[HSE06] Na2HgMoF4 (space group I4/mmm): calculated least direct gap = 1.78 eV, density = 4.32 g/cm³
[r2SCANh] La2AlO3N (space group Cmcm), no spin: energy of formation = -3.07 eV per atom
[HSEsol] orthorhombic BiCuK2 (space group Cmcm, No. 63): net moment = 0.00 μB per atom
[PBE0] cubic strontium hexafluorosilicate (space group Fm-3m, No. 225): calculated band gap = 10.07 eV
[r²SCAN] trigonal Ga2Pd3Zr3Sb (space group P3m1, No. 156): calculated band gap = 0.00 eV
[DD-r2SCANH with spin-orbit coupling] tetragonal HfBa2O4 (space group I4/mmm, No. 139): excess of the least direct gap over the band gap by DD-r2SCANH = 0.14 eV
[r2SCAN+rVV10] monoclinic SnRbBSe3 (space group Cm, No. 8): net moment = 0.00 μB per atom
[r²SCAN] orthorhombic Fe2CsS3 (space group Cmcm, No. 63): largest atomic moment = 3.11 μB, magnetisation = 0.00 T
[the Bethe-Salpeter equation (on r2SCAN's bands)] monoclinic CdCs2IBr3 (space group P2_1/m, No. 11), gap: HSE06: binding energy of the lowest singlet exciton by the Bethe-Salpeter equation = 0.897 eV, height of the first bright exciton above the lowest singlet = 0.000 meV, separation of the lowest singlet from the first that isn't dark = 0.000 meV, total oscillator strength of the first bright exciton = 0.66 per nm³, best-polarised oscillator strength of the first bright exciton = 2.0 per nm³, height of the lowest singlet exciton above the lowest triplet = 306.6 meV
[PBEsol+DMFT at 600 K, paramagnetic] MgMnVTe3 (space group Amm2), double counting: following, kelvin: 600: paramagnet's gap by DMFT = 0.0 eV, paramagnet's largest lasting local moment along one axis by DMFT = 4.8 μB, largest instantaneous local moment along one axis by DMFT = 4.78 μB
[r2SCAN+U] monoclinic CaNiSe2O6 (space group P2_1/c, No. 14): density = 4.63 g/cm³
[r²SCAN] tetragonal PdMn2H2 (space group I4/mmm, No. 139): density = 7.59 g/cm³, energy above competing phases = 89 meV/atom, cohesive energy = 3.20 eV/atom, states at Fermi level = 0.21 per eV per atom
[r2SCAN+U] monoclinic iron(II) oxide (space group C2/m, No. 12): volume = 10.7 Å³ per atom [experimental value: FeO (R-3m): volume = 10.05 Å³/atom (10 K, diffraction)]
[r²SCAN] hexagonal SnInCl3 (space group P6_3mc, No. 186): net moment = 0.00 μB per atom
[r2SCAN+rVV10] Rb2V2OS2 (space group I4/mmm): density = 4.19 g/cm³, cohesive energy = 4.47 eV/atom
[PBEsol+DMFT at 600 K] tetragonal MnNiTl2Cl6 (space group P4/mmm, No. 123), double counting: following, kelvin: 600: magnetic ions' share of the states at the poorer edge of the gap by DMFT, taken as 0 if there is no gap or a wide band sets it = 19 %